According to HSE06, monoclinic V$_{5}$S$_{8}$ in C2/m, #12 has a maximum spin magnetic moment on a single atom of 1.957 Bohr magnetons. In the lab, V5S8 (C2/m) shows an ordered moment of 1.5 μB (for V, neutron diffraction).
At the r²SCAN level, NbW7 in P4/mmm (+3.6% uniaxial strain along [110]) shows a length of lattice vector a of 4.563 Å, a cell parameter along the c axis of 6.303 Å, a volumetric mass density of 17.48 g/cc, a mean distance to the closest neighbouring atom of 2.769 Å, a shortest W nearest-neighbour distance of 2.766 Å and a longest W bond length in the first coordination shell of 2.780 Å.
At the vdW-DF-cx level, hexagonal ZrNi$_{2}$Ge in P6$_{3}$/mmc, #194 shows a calculated E$_{g}$ of 0.00 eV.
According to AM05, tetragonal Sr$_{2}$AgBi in P4/mmm, #123 (relaxed from P4/mmm polymorph 2) (remark: doubtful: it includes the strain energy of another functional's geometry) has a formation energy per atom of -0.55 eV/atom.
At the r²SCAN level, rhombohedral CoB$_{2}$PbO$_{6}$ in R$\bar{3}$, #148 (same cell size and shape as CoB$_{2}$SnO$_{6}$) (remark: doubtful: the cells may be in different spin or electronic states, so their differences needn't come from the stated change) shows an average DOS within approximately ±0.2 eV of the Fermi level of 0.473 states/eV per atom.
At the MACE-MPA-0 (machine-learned potential) level, tetragonal MnFe$_{2}$Sn in P4/mmm, #123 (remark: doubtful: it relaxed to a cell whose proportions differ from the given one's by over 8%) shows a V/N of 13.6 Å^3/atom.
According to r²SCAN, AgIn4AlSe8 in P-42m has an isotropic shear modulus μ (Hill approximation) of 15.06 GPa, a polycrystalline Young's modulus (Hill) of 38.62 GPa, an elastic modulus C$_{11}$ of 46.53 GPa, an elastic modulus C$_{12}$ of 28.10 GPa and an elastic modulus C$_{13}$ of 21.37 GPa.
At the r²SCAN level, trigonal Co$_{3}$Pt$_{4}$Cu$_{5}$ in P3m1, #156 (-0.75% [11$\bar{2}$0] uniaxial strain) shows a V/N of 12.9 Å^3/atom.
At the PET-OMat-S (machine-learned potential) level, rhombohedral CrNb$_{2}$AlC$_{3}$ in R3m, #160 (remark: without LO-TO splitting) shows a highest-frequency Γ mode without LO–TO splitting of 713 1/cm.
At the r²SCAN level, AgSbO in Pnma (remark: doubtful: two programs disagree under PBEsol) shows a formation energy per atom of -0.34 eV/atom.
According to GGA-PBEsol, trigonal Mn$_{3}$NbHg$_{8}$ in P3m1, #156 (under an applied pressure of 10 GPa) has an average DOS within approximately ±0.4 eV of the Fermi level of 0.556 states/eV per atom, a spin polarization near the Fermi level of -24.17 % and a maximum spin magnetic moment on a single atom of 3.870 Bohr magnetons.
At the GGA-PBEsol level, tetragonal Fe$_{2}$Ir$_{5}$Ni$_{2}$Si in P4/mmm, #123 (remark: doubtful) shows a formation energy per atom of -0.06 eV/atom.
At the r²SCAN level, tetragonal BaTa$_{7}$O$_{9}$ in P4/mmm, #123 shows a V/N of 12.8 Å^3/atom.
At the LDA level, trigonal GeSc$_{4}$Se$_{7}$ in P$\bar{3}$m1, #164 (+2.25% [11$\bar{2}$0] uniaxial strain) shows a strain energy per atom of 2.918 meV per atom and an axial stress under uniaxial loading (tensile positive) of 2.009 GPa.
At the r²SCAN level, tetragonal TiNi$_{4}$Cd$_{3}$ in I4/mmm, #139 shows a V/N of 14.3 Å^3/atom.
At the GGA-PBEsol level, cubic NbRuCo$_{4}$ in F$\bar{4}$3m, #216 (+1.5% biaxial strain parallel to (111)) shows a net spin moment of 0.99 μB/atom.